reidite (ZrSiO₄); PBEsol; lowest optical phonon at the zone centre (negative if imaginary) 196.8 cm⁻¹
AgAlS₂ (P6₃/mmc, No. 194); r2SCAN; volume 19.7 Å³/atom; vs experiment: AgAlS2 (P3m1): volume 18.14 Å³/atom (diffraction)
FrLiHgS₂ (I-4m2, No. 119); r2SCAN+D3(BJ); static dielectric constant 12.6
Sn5S2SeTe2 (C2/m); MACE-MPA-0 (machine-learned potential) (remark: without LO-TO splitting); highest zone-center phonon frequency 162 cm-1
Ga₃AlN₃P (R3m, No. 160); PBEsol+SOC (remark: doubtful: the gap is so narrow that the bands may be inverted); mean electron effective mass 0.23 m_e
BiSb₃S₄Te₂ (Cm, No. 8); PBEsol+D3 (remark: doubtful: it includes the strain energy of another functional's geometry); energy of mixing from Bi2S2Te and Sb2S2Te in the R3m structure -6.351 meV/atom
ZrMoZn₆ (P4/mmm, No. 123); PBEsol; volume 15.1 Å³/atom
SrAg₂GeS₄ (I222, No. 23); r2SCAN; hole mass (harmonic mean over directions) 0.437 m_e; shear modulus (Hill average) 18.32 GPa; Young's modulus (Hill average) 48.73 GPa; Poisson's ratio (Hill average) 0.330; longitudinal speed of sound in a polycrystal 3.953 km/s
CuAgGeS₂Te (Cm, No. 8), +1.5% biaxial strain in the (010) plane; PBEsol; lowest optical phonon at the zone centre (negative if imaginary) 42.82 cm⁻¹
Ni₅SbTe₂ (I4/mmm, No. 139), at 2 GPa; TM; density of states within about 0.2 eV of the Fermi level 0.690 states/eV per atom
GeSe₂O₆ (P2₁/c, No. 14), -0.5% biaxial strain in the (100) plane; r2SCAN; lattice constant a 5.069 Å; lattice constant b 6.845 Å; lattice constant c 8.786 Å; density 4.290 g/cm³; mean distance to the nearest neighbour 1.734 Å; shortest distance from O to its first shell of neighbours 1.710 Å; vs experiment: unstrained GeSe2O6 (α, monoclinic, P21/c): density 4.336 g/cm³ (single crystal, X-ray density from lattice parameters)
fluorite CaF₂; r2SCAN; bulk modulus 91 GPa; vs experiment: bulk modulus 82.74 GPa
NbRu₂Pt (P4/mmm, No. 123); PET-OMat-S (machine-learned potential) (remark: without LO-TO splitting); highest zone-center phonon frequency 195 cm-1
Mg₂V₂Zr (I4/mmm, No. 139); r2SCAN (remark: not the ground state; doubtful); density 4.420 g/cm³; mean distance to the nearest neighbour 2.789 Å; lattice constant a 2.789 Å; lattice constant c 23.35 Å; mean distance from the V site to its 12 nearest neighbours 2.935 Å
Ti₄NbCu₃ (P4/mmm, No. 123); MACE-MPA-0 (machine-learned potential); bulk modulus 110 GPa
SrMg₂As₂O₈ (R-3, No. 148); PBEsol; static dielectric constant 25.7
famatinite Cu₃SbS₄, +1.6% biaxial strain in the (100) plane; HSE06; volume 20.0 Å³/atom; vs experiment: unstrained Cu3SbS4 (I-42m): volume 19.49 Å³/atom (diffraction)
Hf₂Zr₂CN₃ (P4mm, No. 99); revTPSS; density of states within about 0.2 eV of the Fermi level 0.290 states/eV per atom
hexagonal close-packed Pb, started as hcp; HSE12s; calculated band gap 0.00 eV; vs experiment: Pb (Fm-3m): band gap 0 eV (a metal, no gap)
PbGe₇ (P3m1, No. 156); r2SCAN; density of states within about 0.2 eV of the Fermi level 0.119 states/eV per atom
HfSSe (P3m1, No. 156); GW (G₀W₀@r2SCAN); calculated smallest direct gap 2.720 eV
Ba3SiO (Imma); optPBE-vdW (remark: doubtful: the gap is so narrow that the bands may be crossed or inverted); calculated band gap 0.09 eV; vs experiment: Ba3SiO (orthorhombic inverse perovskite, Pnma): band gap 0.62 eV (ceramic, 300 K, diffuse reflectance)
ordered Ga₀.₆Al₀.₄N (Imm2, No. 44); HSE06; calculated smallest direct gap 3.813 eV; vs experiment: Ga0.6Al0.4N (alloy, wurtzite, P63mc): band gap 4.22 eV (film, 295 K, optical transmission)
Ti₂GaN (R-3m, No. 166); LDA; calculated band gap 0.00 eV